DFT results

compound  symmetry  case  method  result  experiment
Co2O2(SO4)·3H2O  P1  spin polarization neglected  r2SCAN+rVV10  calculated band gap 2.2 eV  -
Ni(OH)F  Pmn2_1  -  PBE+U  energy of formation -1.7 eV per atom  -
CuScS2  I-42d  -  HSEsol  volume 21 Å³ per atom  CuScS2 (P3m1): volume = 18.40 Å³/atom (diffraction)
alpha-Sr2VO4  -  -  HSE06  calculated band gap 0.5 eV  Sr2VO4 (I4/mmm): band gap = 0.2 eV (film, optical conductivity)